* sulvanite-type Cu3VTe4 [P-43m]: r²SCAN shear modulus 21 GPa, Young's modulus 52 GPa
* CaIr2P2 [P3221]: r²SCAN E_form -1.0 eV atom⁻¹
* BaMg3Ag2 [P6/mmm]: Meep, on r²SCAN WGP extinction ratio at 365 nm 14.8 dB, wire-grid transmittance T at λ = 365 nm 60 %
* LuPO4 [Cmcm]: HSE theoretical direct gap Eg^dir 8.30 eV [experiment: LuPO4 (I41/amd): band gap 8.27 eV (approximate)]
* Mn2Ru6N [P-3m1]: r²SCAN atomic volume 12 Å^3/atom
* Be7SiN6 [R-3m]: r²SCAN B0 215 GPa
* Ca2AlSbO6 [P21/c]: r²SCAN E_form -2.8 eV atom⁻¹
* Tl4O3 [P21/m]: r²SCAN magnetization M 0.0 μB per atom
* ordered CaNdTe0.5Se1.5 [I4/mmm]: r²SCAN reflectance contrast between polarisations at 633 nm 2 points, mean imaginary relative permittivity ε″ due to interband transitions in the 800–2500 nm range 0.4, ⟨σ_abs⟩/V over the 700–1350 nm band for a small sphere in H₂O 33.2 μm² per μm³, ⟨σ_abs⟩/V over the 400–700 nm band for a small sphere in H₂O 7.6 μm² per μm³
* In3SnO6 [Ia-3]: r²SCAN+rVV10 shear modulus 57 GPa, Young's modulus 154 GPa
* LaBiTc2O10 [P1]: r²SCAN E_form -1.9 eV atom⁻¹
* Ta3WOs (110) surface [I4mm]: r²SCAN specific surface energy 3.0 J/m^2
* HgGa2SiSb4 (102) surface [I-42m]: r²SCAN specific surface energy 0.5 J/m^2
* kesterite-type copper zinc silicon sulfide (110) surface: r²SCAN specific surface energy 0.7 J/m^2
* zinc blende gallium(III) nitride [F-43m], temperature: 300, grain: 20: r²SCAN κL along the highest-κ direction at 300 K (r2SCAN, BTE) 224.04 W/m·K, κL (avg., isotopically pure, 300 K, r2SCAN-BTE) 323.16 W/m·K, fractional four-phonon contribution to the inverse lifetime of heat-carrying phonons at 300 K from Boltzmann transport theory at the r2SCAN level 5.8 %, phonon MFP at 50% of cumulative κL at 300 K from the Boltzmann transport equation with r2SCAN 288.8 nm, κ_lat along the a axis at 300 K from the phonon Boltzmann equation in r2SCAN 224.04 W/m·K, lattice thermal conductivity along the b axis at 300 K (BTE, r2SCAN) 224.04 W/m·K [experiment: GaN (P63mc): thermal conductivity 2 W/(cm K) (single crystal, 1e+18 carriers per cm³, in the basal plane, 298 K, n-type, laser flash)]
* gamma-cobalt(II) orthosilicate: r²SCAN atomic volume 10 Å^3/atom [experiment: Co2SiO4 (Pnma): volume 10.57 Å³/atom (diffraction)]
* Nd2NiO4 [P42/ncm]: r²SCAN+U (remark: 4f moments left out) magnetization M 0.0 μB per atom
* SrNd3Te4 [P63mc]: r²SCAN, from the optical spectrum intraband plasma frequency 2.61 eV
* SbSiSe3 [R-3]: HSE06+D3 E_form -0.4 eV atom⁻¹
* LaNiSbO6 [P312], temperature: 300, grain: 20: r²SCAN phonon thermal conductivity along the c axis at 300 K from r2SCAN Boltzmann transport calculations 7.57 W/m·K
* ZnMo2O4 [Imma]: r²SCAN+U atomic volume 12 Å^3/atom
* Dy2NiCu3Si4 [P-4m2]: r²SCAN resistivity ρ at 300 K 11 μΩ·cm
* ScMg9N2 [R3m]: GGA-PBEsol magnetization M 0.0 μB per atom
* TiMo3N4 [Fmm2]: HSE theoretical bandgap energy 0.0 eV